Computed values

Calculations on CF4 (Cmc21, orthorhombic) (3 GPa) with rev-vdW-DF2 yield a volume of 10.7 Å³ per atom. Experiment gives CF4 (C2/c) at ambient pressure a volume of 13.28 Å³/atom (diffraction).
With DFT-LDA, we obtain for MoCr4Mg (F-43m, cubic) a volume of 12.5 Å³ per atom.
With HSE06 hybrid DFT, we obtain for hexagonal LiO (ε_biax = -3% in the (10-10) plane) a volume of 7.6 Å³ per atom. Measurements on unstrained LiO (P63/mmc) find a volume of 8.37 Å³/atom (diffraction).
With r2SCAN meta-GGA, we obtain for Hg4ZnSe5 (R-3m, rhombohedral) a volume of 22.8 Å³ per atom.
Calculations on cubic WO3 (10 GPa) with HSE06 hybrid DFT yield a volume of 13.1 Å³ per atom. Experimentally, WO3 (P21/c) at ambient pressure has a volume of 13.22 Å³/atom (diffraction).
Calculations on Al7P6Sb (Cm, monoclinic) with GFN1-xTB (tight binding) yield a volume of 21.8 Å³ per atom.
With MACE-MPA-0 (machine-learned potential), we obtain for ScPt6Ag (P4/mmm) a volume of 16.1 Å³ per atom.
With SevenNet-0 (machine-learned potential), we obtain for CaCoNiSi2 (I-4, tetragonal) a volume of 15.2 Å³ per atom.
With BEEF-vdW, we obtain for C7H10Se5 (P1, triclinic) a volume of 15.4 Å³ per atom.
With BEEF-vdW, we obtain for In4BAs3Sb2 (R3m, rhombohedral) a volume of 29.3 Å³ per atom.
Calculations on Sc5Ga3 (P4/mmm) with DFT (PBEsol) yield a volume of 19.6 Å³ per atom.
Calculations on Sr2NiO3F (P4/nmm) with HSE06 hybrid DFT yield a volume of 13.2 Å³ per atom.
Calculations on Hg3SeTe2 (Cm, monoclinic) (Imm2 ordering) with DFT (PBEsol) yield a volume of 32.7 Å³ per atom.
With PET-OMat-S (machine-learned potential), we obtain for Pd2Pt2Si (Cmmm, orthorhombic) a volume of 15.7 Å³ per atom.
Calculations on HfFe2Ge (Fm-3m, cubic) with vdW-DF yield a volume of 14.0 Å³ per atom.
Calculations on Bi2Se3 (R-3m, rhombohedral) (2 GPa) with r2SCAN meta-GGA yield a volume of 26.6 Å³ per atom. When Bi2Se3 (R-3m) at ambient pressure is measured, the volume is 28.38 Å³/atom (diffraction).
With HSE06 hybrid DFT, we obtain for SrAuAs (P-6m2, hexagonal) a volume of 25.1 Å³ per atom.
Calculations on IrGe (P63/mmc, hexagonal) with HSE06 hybrid DFT yield a volume of 16.0 Å³ per atom. Experimentally, IrGe (Pnma) has a volume of 15.37 Å³/atom (diffraction).
With vdW-DF2, we obtain for rock-salt KCl a volume of 31.6 Å³ per atom. When it is measured, the volume is 31.08 Å³/atom (298 K, diffraction).
With r2SCAN meta-GGA, we obtain for 6H-SiC (P63mc, hexagonal) a volume of 10.3 Å³ per atom. Experiment gives SiC (P63mc) a volume of 10.36 Å³/atom (6-layer polytype, diffraction).
With GFN1-xTB (tight binding), we obtain for InGaAl8As4P6 (Pm, monoclinic) (ε_biax = +1.5% in the (001) plane) a volume of 22.4 Å³ per atom.
Calculations on LaScO2Se (Cmcm, orthorhombic) (under uniaxial strain of +2.4% in the [100] direction) with HSE06 hybrid DFT yield a volume of 18.3 Å³ per atom.
Calculations on EuMg5 (Cmmm, orthorhombic) with r2SCAN meta-GGA (remark: not the ground state) yield a volume of 25.3 Å³ per atom. Measurements on EuMg5 (P63/mmc) find a volume of 28.07 Å³/atom (diffraction).
With r2SCAN meta-GGA, we obtain for α-PbO2-type SnO2 (Pbcn) (+2.4% uniaxial strain along [001]) a volume of 12.0 Å³ per atom. In experiments on unstrained SnO2 (P42/mnm), the volume is 11.92 Å³/atom (diffraction).
With r2SCAN+rVV10, we obtain for MgMnZn (P4/nmm, tetragonal) a volume of 14.5 Å³ per atom.
With mBEEF, we obtain for TaAu3 (I4/mmm, tetragonal) a volume of 16.7 Å³ per atom.
With HSE06+D3, we obtain for C4H8N2O3 (P21) (at 3 GPa) a volume of 7.2 Å³ per atom. In experiments on C4H8N2O3 (P21) at ambient pressure, the volume is 8.03 Å³/atom (90 K, diffraction).
Calculations on V4N (Pm-3m) (-0.5% biaxial strain in the (110) plane) with DFT-LDA yield a volume of 11.4 Å³ per atom.
Calculations on Ga4Al3N3As4 (Imm2, orthorhombic) (ε_biax = +2% in the (010) plane) with r2SCAN meta-GGA yield a volume of 17.4 Å³ per atom.
Calculations on Hf4ZnGaN2 (P-6m2) (+1% uniaxial strain along [11-20]) with r2SCAN meta-GGA yield a volume of 15.4 Å³ per atom.
Calculations on Pt5S8Se2 (P-3m1) with rev-vdW-DF2 yield a volume of 18.6 Å³ per atom.
Calculations on CsCuSe (P63/mmc, hexagonal) with r2SCANh yield a volume of 28.5 Å³ per atom.